{"formula": "MnV₅Nb₂SiB₄", "sg": "I4cm, No. 108", "xc": "r2SCAN", "bulk modulus K [GPa]": 252}
{"formula": "I-Cu2WS4", "sg": "I-42m", "xc": "r2SCAN+D4", "bulk modulus K [GPa]": 30}
{"formula": "AlCo₂Mn₅", "sg": "P4/nmm, No. 129", "xc": "r2SCAN", "bulk modulus K [GPa]": 119}
{"formula": "MoFe2Ru3", "sg": "R-3m", "xc": "r2SCAN", "bulk modulus K [GPa]": 242}
{"formula": "Mg4(BH4)(BO3)2F", "sg": "P2", "xc": "r2SCAN+rVV10", "bulk modulus K [GPa]": 68}
{"formula": "MgWN2", "sg": "R3m", "xc": "r2SCAN", "bulk modulus K [GPa]": 277}
{"formula": "SiP₂O₇", "sg": "C2, No. 5", "xc": "r2SCAN", "bulk modulus K [GPa]": 172}
{"formula": "Mn₂O₃", "sg": "R3̄, No. 148", "xc": "r2SCAN+U", "bulk modulus K [GPa]": 194, "experiment": "Mn2O3 (Ia-3): bulk modulus 169.1 GPa (powder, synchrotron X-ray diffraction in a diamond anvil cell)"}
{"formula": "V3Ni2Si", "sg": "Fd-3m", "xc": "PBEsol", "bulk modulus K [GPa]": 207}
{"formula": "Fe₄VTi₃Sb₄", "sg": "I4̄2m, No. 121", "xc": "r2SCAN", "bulk modulus K [GPa]": 97}
{"formula": "Be₂₆Si₃P₁₆", "sg": "C222, No. 21", "xc": "r2SCAN", "bulk modulus K [GPa]": 95}
{"formula": "Ta3CoB3", "sg": "Cmcm", "xc": "r2SCAN", "bulk modulus K [GPa]": 279}
{"formula": "MoTi₄", "sg": "I4/m, No. 87", "xc": "PBEsol", "bulk modulus K [GPa]": 128}
{"formula": "MgFe3O4", "sg": "P2/m", "xc": "r2SCAN+U", "bulk modulus K [GPa]": 171, "experiment": "Mg0.25Fe0.75O (alloy, Fm-3m): bulk modulus 151.3 GPa (single-crystal XRD compression to 9 GPa)"}
{"formula": "Re₃La₃O₁₁", "sg": "Pn3̄, No. 201", "xc": "r2SCAN", "bulk modulus K [GPa]": 171}
{"formula": "TiAl₂O₄", "sg": "Fd3̄m, No. 227", "xc": "r2SCAN+U", "bulk modulus K [GPa]": 196}